DD-r2SCANH gives Te-site As in Cs6OTe2 (#225) (25% As doping) a total spin magnetic moment of the cell of 1 μ_B and a maximum local spin moment of 0.915 μ_B.
DFT-PBEsol predicts that the (100) surface of HfRhNiZn (I-4m2) (10.1 Å film) has a N(E) within ~0.2 eV of E_F of 0.552 states/eV per atom.
DFT (LDA) predicts that As substituting for Si in CaAl2Si2 (P63/mmc) (1 in 12) (remark: doubtful: it includes the strain energy of another functional's geometry) has an energy of substitution of -1.01 eV.
DFT-r2SCAN gives the (100) surface of Sr2Ir2Sn (C2/c) (9.9 Å film) a surface energy γ of 1.33 J m⁻².
DFT (LDA) predicts that Pb substituting for Al in Mo3Co3Al2 (R32) (1 in 8) (remark: doubtful: it includes the strain energy of another functional's geometry) has an energy of substitution of 2.30 eV.
optPBE-vdW gives the (110) surface of PuSb2 (Cmce) (4.3 Å film) a N(E) within ~0.4 eV of E_F of 2.147 states/eV per atom, a spin polarization near E_F of 90.43 % and a maximum local spin moment of 5.115 μ_B.
r2SCAN+SOC predicts that neutral H at an interstitial site in In5P2AsSb2 (#8) (30-atom cell, μ_i = μ_i(pure element)) (remark: doubtful: it includes the strain energy of another functional's geometry) has a ΔE_f of 1.40 eV.
PET-OMat-S (machine-learned potential) predicts that Zn substituting for Cu in Rb2NaCuF6 (Fm-3m) (1 in 4) has an energy of substitution of -1.23 eV.
DFT-HSE06 gives Ag2Sb2SeS5 (Cm) (remark: doubtful: it includes the strain energy of another functional's geometry) an E_f of -0.06 eV/atom.
DFT-r2SCAN gives the (100) face of CaZrIr2Al (#119) (film thickness 8.4 Å) a surface energy γ of 1.45 J m⁻².
DFT-HSE06 predicts that the (001) face of VMo11 (#71) (film thickness 13.2 Å) has a computed bandgap of 0.00 eV.
r2SCAN+rVV10+SOC predicts that the (110) face of Pb4SnS5 (#12) (film thickness 7.8 Å) has a computed bandgap of 1.27 eV. In experiments on bulk Pb0.8Sn0.2S (alloy, Pnma), the band gap is 1.22 eV (295 K, diffuse reflectance).
DFT-HSE06 gives a neutral Si vacancy in Zr4SiC2 (P21/m) (28-atom cell, from the pure elements) (remark: doubtful: it includes the strain energy of another functional's geometry) a ΔE_f of 3.02 eV.
DFT (LDA) predicts that neutral Si on the Co site in SrCoSi (#129) (24-atom cell, μ_i = μ_i(pure element)) (remark: doubtful: it includes the strain energy of another functional's geometry) has a ΔE_f of 1.02 eV.
r2SCAN+D3(BJ) gives a neutral Se vacancy (site 5 of 9) in Hf5SSe9 (#156) (periodic cell with 45 atoms) an average nearest-neighbor outward relaxation at the defect site of 0.325 Å and a largest displacement of a host atom of 0.348 Å.
DFT-HSE06 gives Zn-site In in a sheet of SnZnS2 (1 in every 8 substituted) an energy of substitution of 1.21 eV.
DFT-r2SCAN predicts that the (010) surface of LaCoC2 (Cc) (13.5 Å film) has an average distance from each atom to its closest neighbor of 1.826 Å, a film thickness measured between the outermost atomic centers of 11.96 Å and a shortest interatomic distance d_min of 1.339 Å.
MS1 gives a neutral Li interstitial in Si7C4Ge3 (P1) (28-atom cell, from the pure elements) (remark: doubtful: it includes the strain energy of another functional's geometry) a ΔE_f of 1.04 eV.
r2SCAN+SOC predicts that the (110) face of chalcopyrite zinc tin nitride (#122) (film thickness 6.7 Å) has a conduction band minimum below the vacuum level of 4.75 eV.
DFT-r2SCAN predicts that Mg substituting for Mn in MnFeAs (F-43m) (1 in 8) (remark: doubtful) has an energy of substitution of -0.23 eV.
PET-OMat-S (machine-learned potential) gives the (10-10) face of Ru2RhAl3 (#164) (film thickness 18.2 Å) a surface energy γ of 2.50 J m⁻².
DFT-HSE06 predicts that neutral Zr on the Bi site in Zr6TiBi2 (#157) (periodic cell with 27 atoms) (remark: doubtful: the average over energy may be far from the value at the Fermi level itself, and can even change the other way) has a N(E) within ~0.4 eV of E_F of 0.600 states/eV per atom.
r2SCAN+D3(BJ) predicts that a two-dimensional (2D) nanosheet of V2SnPt2Se10 (#8) (2L) has a magnetic moment per atom of 0.14 μ_B/atom.
MACE-MPA-0 (machine-learned potential) predicts that Ti4CrPd3 (#123) has an E_f of -0.44 eV/atom.